How well do first-principles methods describe TbFeO3 (Pnma)?

Néel temperature. Calculations give 494 K with HSE06 fit to orders, Monte Carlo, by the fit to orders in HSE06 and 615 K with r2SCAN linear response, Monte Carlo. Experiment gives 652 K.

Formation energy. Calculations give -2.415 eV/atom with DFT-PBE, -2.837 eV/atom with DFT-r2SCAN, -2.909 eV/atom with r2SCAN+U+rVV10, -2.844 eV/atom with B3LYP, -2.272 eV/atom with revPBE, -2.837 eV/atom with HSE06+D3, -2.845 eV/atom with HSEsol, -2.786 eV/atom with PBE0, -3.046 eV/atom with r2SCAN0, -2.525 eV/atom with BLYP, -2.742 eV/atom with DFT (LDA), -2.49 eV/atom with DFT-PBEsol, -2.412 eV/atom with revPBE+D3 and -2.76 eV/atom with DFT-HSE06. Experiment gives -1384 kJ/mol, or -2.869 eV/atom (formation enthalpy, compiled experimental thermochemistry) and -1372 kJ/mol, or -2.845 eV/atom (formation enthalpy, 298.15 K, solid-state electrochemical cells and DSC).

Electronic dielectric constant. Calculations give 4.97 with PBE0, 5.08 with HSEsol, 6.31 with PBE+U, 5.32 with B3LYP, 4.77 with r2SCAN+U shifted to the HSE06 gap, 11.7 with BLYP, 6.45 with PBEsol+U, 9.85 with RPBE, 11.4 with DFT-PBE, 5.01 with HSE06+D3, 14.8 with DFT-PBEsol, 10.2 with revPBE, 5 with DFT-HSE06 and 12.1 with PBE+D3. Experiment gives 4.81 (orthorhombic perovskite, single crystal, along c, 300 K, infrared reflectivity fit) and 4.79 (orthorhombic perovskite, single crystal, along b, 300 K, infrared reflectivity fit).

Curie-Weiss temperature. Calculations give -780 K with r2SCAN linear response. Measurements give -138.6 K (Curie-Weiss fit, magnetic susceptibility).

Volume. Calculations give 11.36 Å³/atom with revPBE+D3, 11.28 Å³/atom with DFT-HSE06, 11.2 Å³/atom with r2SCAN+D4, 11.28 Å³/atom with PBE0, 9.87 Å³/atom with DFT (LDA), 11.77 Å³/atom with revPBE, 11.04 Å³/atom with DFT-PBEsol, 11.61 Å³/atom with B3LYP, 11.15 Å³/atom with r2SCAN0, 11.35 Å³/atom with r2SCAN+U, 11.87 Å³/atom with RPBE, 11.27 Å³/atom with DFT-r2SCAN, 11.52 Å³/atom with DFT-PBE and 11.18 Å³/atom with r2SCAN+D3. In the lab it is 11.39 Å³/atom (diffraction).